Simulation summary

Formula & Symmetry & System & Theory & Remark & Result & experiment \\
\hline
MgZnO$_{2}$ & R$\bar{3}$m, rhombohedral & - & HSE06@PBE & - & calculated largest energy gap near the Fermi level 4.174 eV; calculated energy gap between occupied and unoccupied states 4.174 eV & Mg0.5Zn0.5O (alloy): band gap 4.5 eV (film) \\
GeSiO$_{4}$ & Cmmm, orthorhombic & B-on-Si substitution (B$_{\mathrm{Si}}$), on 1 of 4 sublattice sites & HSE06 hybrid DFT & - & calculated largest energy gap near the Fermi level 3.572 eV; calculated energy gap between occupied and unoccupied states 0.168 eV; total spin moment m$_{s}$ of the cell 0.997 μ_B; largest single-site spin moment (m$_{max}$) 0.296 μ_B & - \\
YBiO$_{4}$ & I4$_{1}$/amd, tetragonal & - & HSE06@PBE & doubtful & calculated largest energy gap near the Fermi level 2.532 eV & - \\
Al$_{3}$GaO$_{6}$ & R3, rhombohedral & Zr-on-Ga substitution (Zr$_{\mathrm{Ga}}$), on 1 of 4 sublattice sites & r2SCAN0 & doubtful: the moment doesn't fit the electron count, so bands are partly filled on this k-mesh & calculated largest energy gap near the Fermi level 7.137 eV; calculated energy gap between occupied and unoccupied states 0.000 eV; total spin moment m$_{s}$ of the cell 0.750 μ_B; largest single-site spin moment (m$_{max}$) 0.280 μ_B & Al3GaO6 (alloy, R-3c): band gap 7.88 eV (film, XPS energy-loss onset) \\
Cd$_{2}$Zn$_{2}$S$_{3}$Se & P3m1, trigonal & - & HSE06@PBE & - & calculated largest energy gap near the Fermi level 2.132 eV; calculated energy gap between occupied and unoccupied states 2.132 eV & - \\
Zn2GeO4 & I-42d & neutral Ge vacancy, 28-atom cell & HSE06@PBE & doubtful & calculated largest energy gap near the Fermi level 1.915 eV & undoped Zn2GeO4 (R-3): band gap 4.68 eV \\
Al$_{2}$CS & R3m, rhombohedral & -3.6% biaxial strain in the (0001) plane, indexed on the ordered cell & DFT (PBEsol) & - & calculated largest energy gap near the Fermi level 0.552 eV; calculated energy gap between occupied and unoccupied states 0.552 eV & - \\
CdInAlO$_{4}$ & Cm, monoclinic & neutral missing In atom (v$_{\mathrm{In}}$), -1.6% biaxial strain in the (11$\bar{2}$0) plane of the ordered structure, 28-atom supercell & HSE06 hybrid DFT & - & calculated largest energy gap near the Fermi level 1.563 eV; calculated energy gap between occupied and unoccupied states 0.169 eV; total spin moment m$_{s}$ of the cell 3 μ_B; largest single-site spin moment (m$_{max}$) 0.490 μ_B & - \\
WSSe & P3m1 & neutral S vacancy (site 4 of 4), 36-atom cell & GFN1-xTB (tight binding) & - & calculated largest energy gap near the Fermi level 0.482 eV; calculated energy gap between occupied and unoccupied states 0.482 eV & WSSe (P3m1): optical gap 1.84 eV (film, 1 layer, photoluminescence band centre) \\
Li$_{2}$TaNbO$_{6}$ & R3, rhombohedral & Pb-on-Li substitution (Pb$_{\mathrm{Li}}$) (site 1 of 2), on 1 of 8 sublattice sites & DFT (PBEsol) & - & calculated largest energy gap near the Fermi level 2.086 eV; calculated energy gap between occupied and unoccupied states 0.000 eV & - \\
rutile germanium dioxide & - & - & DFT-LDA & - & calculated largest energy gap near the Fermi level 1.532 eV; calculated energy gap between occupied and unoccupied states 1.532 eV & band gap 4.68 eV (rutile, 10 K, optical absorption) \\
MgCdZnO$_{3}$ & P1, triclinic & Cl-on-O substitution (Cl$_{\mathrm{O}}$) (next to 1 Cd and 3 Mg), on 1 of 12 sublattice sites & DFT (PBEsol) & - & calculated largest energy gap near the Fermi level 0.631 eV; calculated energy gap between occupied and unoccupied states 0.000 eV & - \\
Hg$_{4}$SnGeSe$_{8}$ & C2, monoclinic & - & r2SCAN meta-GGA & - & calculated largest energy gap near the Fermi level 0.623 eV; calculated energy gap between occupied and unoccupied states 0.623 eV & - \\
4H-SiC & P63mc & N substituting for C (site 2 of 2), 25% N & MS2 & - & calculated largest energy gap near the Fermi level 1.623 eV; calculated energy gap between occupied and unoccupied states 0.000 eV & undoped SiC (4H polytype, P63mc): band gap 3.26 eV \\
yellow thallium iodide & - & Te-on-I substitution (Te$_{\mathrm{I}}$), on 1 of 12 sublattice sites & optB88-vdW & - & calculated largest energy gap near the Fermi level 1.713 eV; calculated energy gap between occupied and unoccupied states 0.000 eV & undoped TlI (Cmcm): band gap 2.8 eV \\
Cd$_{2}$SSe & P3m1, trigonal & - & HSE06@PBE & - & calculated largest energy gap near the Fermi level 1.383 eV; calculated energy gap between occupied and unoccupied states 1.383 eV & - \\
TiS3 & - & neutral S vacancy (4-fold site) in a sheet, 32-atom cell & HSE06 hybrid DFT & - & calculated largest energy gap near the Fermi level 0.862 eV; calculated energy gap between occupied and unoccupied states 0.452 eV; total spin moment m$_{s}$ of the cell 2 μ_B; largest single-site spin moment (m$_{max}$) 0.393 μ_B & - \\
Ag$_{3}$In$_{2}$BiO$_{6}$ & C2/m, monoclinic & Al-on-In substitution (Al$_{\mathrm{In}}$), on 1 of 6 sublattice sites & HSE06@PBE & - & calculated largest energy gap near the Fermi level 2.960 eV; calculated energy gap between occupied and unoccupied states 2.960 eV & - \\
Ge$_{5}$SnN$_{8}$ & Pm, monoclinic & neutral missing Ge atom (v$_{\mathrm{Ge}}$) (site 1 of 5), 28 atoms per supercell & AM05 & - & calculated largest energy gap near the Fermi level 0.636 eV; calculated energy gap between occupied and unoccupied states 0.000 eV & - \\
Ge$_{9}$Si$_{5}$ & Cm, monoclinic & - & RPBE & - & calculated largest energy gap near the Fermi level 0.529 eV; calculated energy gap between occupied and unoccupied states 0.529 eV & - \\
Sn$_{3}$Ge$_{2}$SiN$_{8}$ & Pm, monoclinic & - & PBEsol0 & - & calculated largest energy gap near the Fermi level 3.090 eV; calculated energy gap between occupied and unoccupied states 3.090 eV & - \\
aluminum oxychloride (AlOCl) & Pmmn, orthorhombic & F-on-O substitution (F$_{\mathrm{O}}$), on 1 of 8 sublattice sites & DFT-LDA & - & calculated largest energy gap near the Fermi level 2.965 eV; calculated energy gap between occupied and unoccupied states 0.445 eV & - \\
R-phase bismuth ferrite & - & neutral Bi on the Fe site (Bi$_{\mathrm{Fe}}$), 30 atoms per supercell & HSEsol & - & calculated largest energy gap near the Fermi level 2.270 eV; calculated energy gap between occupied and unoccupied states 2.270 eV; total spin moment m$_{s}$ of the cell 1 μ_B; largest single-site spin moment (m$_{max}$) 3.912 μ_B & - \\
Ga3AlN4 & Cm & Zn substituting for Ga (site 1 of 3), 1 in 12 & DFT (PBEsol) & - & calculated largest energy gap near the Fermi level 2.197 eV; calculated energy gap between occupied and unoccupied states 0.000 eV & Al0.25Ga0.75N (alloy, amorphous): optical gap 4.1 eV (film, from transmission cutoff near 300 nm, UV-visible transmission) \\